Ag3SnP7(010) surface (space group P21/m, #11), thickness t = 5.5 Å
functional: LDA
work function φ: 5.55 eV

Cd2HgZn2S5(11-20) surface (space group R3m, #160), thickness t = 8.0 Å
functional: HSE03
calculated energy gap: 2.41 eV

MoAl5 (space group P6322, #182), Al_Mo⁰ center, 48-site supercell, μ_Mo at the Mo-rich limit
functional: PET-OMat-S (machine-learned potential)
E_form: 2.70 eV

NiCuAl (space group P3m1, #156)
functional: PBE
electronic density of states near the Fermi level (within about 0.2 eV): 0.453 states/eV per atom

fluorite-type CoSi2(311) surface (space group Fm-3m, #225), thickness t = 9.6 Å
functional: RPBE
electronic density of states near the Fermi level (within about 0.2 eV): 0.517 states/eV per atom

FeCoMn2(110) surface (space group F-43m, #216), thickness t = 4.0 Å
functional: PBEsol
magnetic moment per atom: 2.94 μ_B/atom

cubic double perovskite Ba2YNbO6
functional: PBE
volume: 15.4 Å3/atom
experimental value: volume = 14.99 Å³/atom (diffraction)

LiF (space group I4/mmm), neutral H interstitial, under +0.5% of biaxial strain in the (001) plane, 32-atom cell, F-rich
functional: PBE+D4
remark: doubtful: it includes the strain energy of another functional's geometry
E_form: 6.32 eV

Y2HfB6 (space group R-3m)
functional: PBEsol
volume: 11.1 Å3/atom

β-Si3N4 (space group P63/m, #176), V_Si⁰ center, 28-site supercell, μ_Si at the Si-rich limit
functional: revPBE
remark: doubtful: it includes the strain energy of another functional's geometry
E_form: 11.13 eV

CuAuSn (space group I4/mmm), (001) surface, 19.4 Å film
functional: PBE
γ_surf: 0.65 J/m2

α-quartz SiO2 (space group P3121), Ga substituting for Si, 1 in 9
functional: PBEsol
cell spin magnetic moment: 1 μB
maximum atom-resolved spin moment: 0.169 μB

Nb3Mo4(001) surface (space group C2/m, #12), thickness t = 7.1 Å
functional: LDA
work function φ: 3.37 eV

Ru2Sb2TeS (space group P21, #4)
functional: PET-OMat-S (machine-learned potential)
G_Hill: 74.09 GPa
VRH Young's modulus: 183.6 GPa
Poisson's ratio (Hill): 0.239
longitudinal wave speed cL in a polycrystal: 5.174 km s⁻¹
transverse wave speed cT in a polycrystalline solid: 3.029 km s⁻¹
Debye temperature (elastic): 363.9 K

Ge2ScGaTe5 (space group P3m1, #156)
functional: LDA
electronic density of states near the Fermi level (within about 0.4 eV): 0.352 states/eV per atom

Al₂ScYO₆ (space group R3), Hg incorporated on the Sc sublattice, sublattice concentration 1/4
functional: r2SCAN
cell spin magnetic moment: 1 μB
maximum atom-resolved spin moment: 0.149 μB

Janus SnSSe (space group P3m1, #156), Sn_Se⁰ center, 27-site supercell
functional: PBE+D3(BJ)
average displacement of first-nearest-neighbor atoms away from the defect site: 0.014 Å
maximum change in position of a host atom: 0.319 Å

ordered Si0.5Ge0.5 (space group I-4m2, #119)
functional: PBEsol
cell parameter a: 3.931 Å
lattice constant c: 16.65 Å
D_calc: 3.899 g/cm3
mean nearest-neighbour distance: 2.396 Å
closest contact distance among atoms other than hydrogen: 2.374 Å

Nb3V3Ga2 (space group R32)
functional: SevenNet-0 (machine-learned potential)
G_Hill: 53.34 GPa
VRH Young's modulus: 146.0 GPa
highest Γ-point phonon frequency of the simulation cell: 222.7 cm-1
mixing enthalpy with respect to Pm-3n V3Ga and Pm-3n Nb3Ga: 18.31 meV per atom

Cu2SSe (space group P3m1)
functional: PBE+D3(BJ)
electronic density of states near the Fermi level (within about 0.4 eV): 0.347 states/eV per atom

ordered In0.75Ga0.25Sb (space group P-43m, #215)
functional: PBEsol
remark: doubtful
G_Hill: 14.69 GPa
VRH Young's modulus: 39.72 GPa
highest Γ-point phonon frequency of the simulation cell: 187.6 cm-1
Poisson's ratio (Hill): 0.352
empirically predicted hardness HV: 2.218 GPa
longitudinal wave speed cL in a polycrystal: 3.376 km s⁻¹

GeSb2Se2Te2 (space group R3m, #160), two-dimensional (2D) nanosheet, 2 layers thick
functional: HSEsol
calculated direct gap Eg,dir: 0.293 eV

InSe (space group R3m, #160), two-dimensional (2D) nanosheet, 1-layer
functional: PBE0@PBE
ionization potential (IP): 6.83 eV

GeSi3C3Sn (space group P3m1, #156), V_C⁰ center (site 2 of 3), 32-site supercell
functional: PBEsol
average displacement of first-nearest-neighbor atoms away from the defect site: -0.269 Å
maximum change in position of a host atom: 1.312 Å